HSE run on Sr2La2Sc2O7S (Cmmm) finished: calculated VBM–CBM gap = 4.39 eV
evGW0 run on WMoTe4 (Pm) finished: calculated VBM–CBM gap = 1.12 eV
evGW0 run on (C16H17ONSe)(C16H17O2N) (P1) finished: calculated VBM–CBM gap = 4.97 eV
r²SCAN run on PdHg2 (P4/mmm) finished: calculated VBM–CBM gap = 0.00 eV
HSEsol run on Sr2GaSbO6 (I4/m) finished: calculated VBM–CBM gap = 3.54 eV; vs measured: band gap 3.52 eV (powder, 295 K, diffuse reflectance)
r²SCAN run on BaCa3Mg8N8 (C2/m) finished: calculated VBM–CBM gap = 2.26 eV
DD-r2SCANH with spin-orbit coupling run on Mg5PtV12O36 (P-1) finished: calculated VBM–CBM gap = 2.28 eV
HSE run on BaGeSiO5 (P2_12_12_1) finished: calculated VBM–CBM gap = 5.63 eV
HSE run on CuFeS2 (I-42d) finished: calculated VBM–CBM gap = 1.58 eV; vs measured: band gap 0.53 eV (chalcopyrite)
r²SCAN run on Sc6Nb2C7 (C2) finished: calculated VBM–CBM gap = 0.00 eV
HSE run on AgSnF6 (P-1) finished: calculated VBM–CBM gap = 2.88 eV
HSE06+D3 run on Si2H2S3 (Pnma) finished: calculated VBM–CBM gap = 4.47 eV
HSE06+D3 run on Ge2As2S6ClF (Cm) finished: calculated VBM–CBM gap = 2.92 eV
HSE run on BaCa7Mn15BeP16 (Cm) finished: calculated VBM–CBM gap = 1.04 eV
r²SCAN run on Rb3Sc2AlF12 (P-1) finished: calculated VBM–CBM gap = 6.91 eV
HSE run on Sr4As2Se (I-42d) finished: calculated VBM–CBM gap = 2.13 eV